Computed values

In3AlP2Sb2 (R3m), +1% uniaxial strain along [11-20] / DFT (PBEsol) / E_strain: 0.415 meV per atom / tension-positive uniaxial stress: 0.569 GPa
ZnTe (P6422) / HSE06@PBE / computed Eg^dir: 0.989 eV; vs expt.: ZnTe (F-43m): band gap 2.26 eV (bulk)
In2TeSe, sheet / DFT (PBEsol) / ionization energy: 5.22 eV
MnZnS2 (manganese zinc sulfide) (Cm), +1% (010) biaxial strain / hybrid DFT (HSE06) / computed band-gap energy: 3.14 eV
BiSbAs2O8 (Pm), +3% uniaxial strain along [001] / HSE06@PBE / computed Eg^dir: 4.421 eV
wurtzite BAs (P63mc) / DFT (PBEsol) / computed band-gap energy: 1.05 eV; vs expt.: BAs (cubic (zinc blende), F-43m): band gap 1.82 eV (single crystal, 300 K, UV-visible absorption)
6H-SiC (P63mc) / HSE06@PBE / computed band-gap energy: 2.97 eV; vs expt.: band gap 3.0 eV (6H, UV-Vis-NIR transmission)
MnCl2 (manganese chloride) (C2/m), -3% (001) biaxial strain / rev-vdW-DF2 / maximum distance from Cl to its first-shell neighbors: 2.506 angstrom / strain component in the direction normal to (001): 2.263 %
B2 IrAl / SevenNet-0 (machine-learned potential) / GH: 30.02 GPa / Young's modulus (Voigt–Reuss–Hill average): 86.41 GPa / elastic tensor component C11: 258.1 GPa / elastic tensor component C12: 226.1 GPa / elastic tensor component C44: 45.74 GPa / isotropic Poisson ratio (VRH): 0.439
NaAg4CrO4 (sodium silver chromium oxide) (Pmmn) / PBE+U / net magnetization: 0.29 μ_B/atom
BaCaHf2O6 (barium calcium hafnium oxide) (P4/mmm) / DFT (PBEsol) (remark: doubtful) / directionally averaged hole effective mass (harmonic mean): 1.237 m0
YPt2InP (P4/nmm), at 15 GPa / LDA+SOC / density of states N(E) averaged over approximately EF ± 0.2 eV: 0.491 states/eV per atom